With HSE06, we obtain for Ru3Al5 (No. 25) (remark: doubtful: it includes the strain energy of another functional's geometry) an enthalpy of formation of -0.50 eV per atom.
Experiment gives unstrained AlN (wurtzite, P63mc) a band gap of 6.3 eV (298 K). With PBEsol+D3, we obtain for 2H-AlN (+4.5% shear strain between [1-100] and [11-20]) a calculated minimum vertical band gap of 4.152 eV.
Calculations on ScAsS2 (P1) with PBEsol yield a v_t (polycrystal) of 2.216 km/s and a θ_D from the mean sound velocity of 260.2 K.
Experimentally, SrSiO3 (C2/c) at ambient pressure has a volume of 14.87 Å³/atom (293 K, diffraction). Calculations on SrSiO3 (No. 221) (at 5 GPa) with r2SCAN+D4 yield an atomic volume of 9.5 Å3/atom.
Calculations on Al5As4Sb (R3m) with LDA yield an atomic volume of 23.5 Å3/atom.
Calculations on Ce3GaN (No. 221) with r2SCAN (remark: doubtful) yield a longitudinal sound velocity v_l (polycrystalline) of 4.066 km/s, a v_t (polycrystal) of 2.537 km/s and a θ_D from the mean sound velocity of 290.9 K.
Experimentally, Fe0.5Co0.5 (Pm-3m) has a saturation moment per atom of 2.42 μB (magnetization). Calculations on CoFe (No. 166) with LDA yield a net spin moment of 2.15 Bohr magnetons per atom.
With TASK, we obtain for Nb6SbAl (Pm-3) (on the lattice of Nb6WAl) a mean density of states in a window of roughly ±0.2 eV centred on E_F of 1.169 states/eV per atom.
With MACE-MPA-0+D3(BJ) (machine-learned potential), we obtain for Al4GeAs2Se (No. 121) an atomic volume of 23.0 Å3/atom.
Experimentally, Cu2ZnSnS4 (I-4) has a volume of 20.02 Å³/atom (293 K, diffraction). With PET-OMAD-S (machine-learned potential), we obtain for stannite Cu2ZnSnS4 an atomic volume of 19.4 Å3/atom.
With r2SCAN, we obtain for SrS3 (No. 41) an enthalpy of formation of -1.23 eV per atom.
Calculations on Hf2ZrGa3 (No. 65) with HSE06 yield an atomic volume of 18.4 Å3/atom.
In experiments on CdTe (zinc blende, F-43m) at ambient pressure, the band gap is 1.5 eV. Calculations on zinc-blende CdTe (at 2 GPa) with DD-r2SCANH yield a calculated minimum vertical band gap of 1.837 eV.
Calculations on Ba2SrCaCu (No. 123) with vdW-DF-cx yield an enthalpy of formation of 0.11 eV per atom.
Calculations on RuPt2Zn (No. 119) with PBEsol yield an electrical resistivity at 300 K of 44.7 μΩ cm.
With AM05, we obtain for LaCu4In2 (I4/mmm) a mean density of states in a window of roughly ±0.2 eV centred on E_F of 0.358 states/eV per atom.